DFT results

Ir2NiCoAl4 [Cmmm] by DFT-r2SCAN → bulk resistivity at room temperature 12.1 μΩ-cm
Ag1 Lu1 Mg2 [No. 216], same cell size and shape as Mg2LaAg by optPBE-vdW → computed Eg 0.00 eV
Cu1 Pb1 Rh2 [No. 225] by DFT-r2SCAN → V/N 15.3 Å³ per atom
Li2CaOSe [P4/mmm] by HSE12s → computed Eg 3.79 eV
Ba2LaRuO6 [P-1], +1% biaxial strain in the (100) plane, other dimensions held by DFT-PBEsol (remark: not the ground state; doubtful: the gap is so narrow that the bands may be crossed or inverted) → computed Eg 0.14 eV
diplatinum silicide [No. 139] by DFT-PBEsol → basal-plane resistivity scaling figure of merit (ρ0λ) 16.89 10⁻¹⁶ Ω m², ρλ product along [001] 6.147 10⁻¹⁶ Ω m²
Cs1 H2 N1 [No. 8], biaxially strained by -1% in the (100) plane by DFT-HSE06 → computed Eg (direct) 3.187 eV, E_strain 0.401 meV/atom, average in-plane stress (σxx + σyy)/2 (tensile > 0) -0.201 GPa
platinum disulphide [No. 186], +1.6% biaxial strain parallel to (0001), zero out-of-plane strain by r2SCAN+D3(BJ) → E_strain 7.448 meV/atom, average in-plane stress (σxx + σyy)/2 (tensile > 0) 3.862 GPa
Al1 Pt1 Ti1 [No. 194] by HISS (remark: without LO-TO splitting) → highest phonon wavenumber at q = 0 (without LO–TO splitting) 347 cm^-1
Mg2In3GaO8 [R-3m], -2.4% biaxial strain in the (11-20) plane by DFT (LDA) → computed Eg (direct) 2.023 eV
Ni1 Si1 Ta1 [No. 216], biaxially strained by +1% in the (001) plane by r2SCAN+rVV10 → V/N 14.9 Å³ per atom
CsK5Bi2 [P3m1] by DFT-HSE06 → computed Eg 0.41 eV
Bi4 Hf3 Rh4 Ti1 [No. 215] by DFT-HSE06 (remark: doubtful: two programs disagree under PBEsol) → computed Eg 1.14 eV
Ba1 N2 Sn1 [No. 122] by DFT-r2SCAN → hole conductivity effective mass (directional harmonic mean) 1.354 m₀
WNi3Ga2 [P4/mmm] by DFT-PBEsol → lowest optical phonon frequency at Γ (imaginary shown as negative) 93.90 cm^-1, phonon contribution to the basal-plane electrical resistivity at 300 K 13.11 μΩ-cm, 300 K lattice-scattering resistivity along c 18.43 μΩ-cm, electron-phonon interaction constant lambda 0.407, mean free path of electrons at 300 K 7.221 nm
Ag2 Ge1 S2 Se2 Zn1 [No. 42] by DFT (LDA) (remark: without LO-TO splitting) → highest phonon wavenumber at q = 0 (without LO–TO splitting) 342 cm^-1
Au1 Cl1 I2 Rb4 [No. 10] by DFT-r2SCAN (remark: doubtful) → hole conductivity effective mass (directional harmonic mean) 2.208 m₀
Ir1 Pt1 W2 [No. 123] by DFT-r2SCAN → density of electronic states g(E) within roughly 0.2 eV on either side of the Fermi level 0.459 states/eV per atom, average Fermi velocity 5.854 10⁵ m/s, modulus of rigidity (Hill average) 192.2 GPa, polycrystalline Young's modulus (Hill) 485.7 GPa, elastic stiffness c11 498.9 GPa, elastic stiffness c12 314.6 GPa
K2PtF6 [Fm-3m] by DFT-PBEsol → lowest optical phonon frequency at Γ (imaginary shown as negative) -39.29 cm^-1, ⟨ε∞⟩ 2.291, long-wavelength refractive index n∞ averaged over polarisation directions 1.513, birefringence (ne − no) 0.000 [measured: K2PtF6 (P-3m1): refractive index = 1.528 (powder, at 589 nm, in the basal plane, grain immersion in white light)]
TiTaAl2 [Cmmm] by DFT-HSE06 → V/N 16.3 Å³ per atom
Hf2 In9 Zr1 [No. 69] by PET-OMat-S (machine-learned potential) → V/N 22.8 Å³ per atom
tristrontium diarsenide [No. 164] by DFT-r2SCAN (remark: doubtful: it relaxed to a cell whose proportions differ from the given one's by over 8%) → ⟨ε∞⟩ 6.786, long-wavelength refractive index n∞ averaged over polarisation directions 2.605
Ni1 Pt1 Ru2 [No. 25] by MACE-MPA-0 (machine-learned potential) → lowest optical phonon frequency at Γ (imaginary shown as negative) 98.26 cm^-1
Zn8SnGe3O16 [Cm] by DFT-r2SCAN (remark: doubtful) → hole conductivity effective mass (directional harmonic mean) 1.234 m₀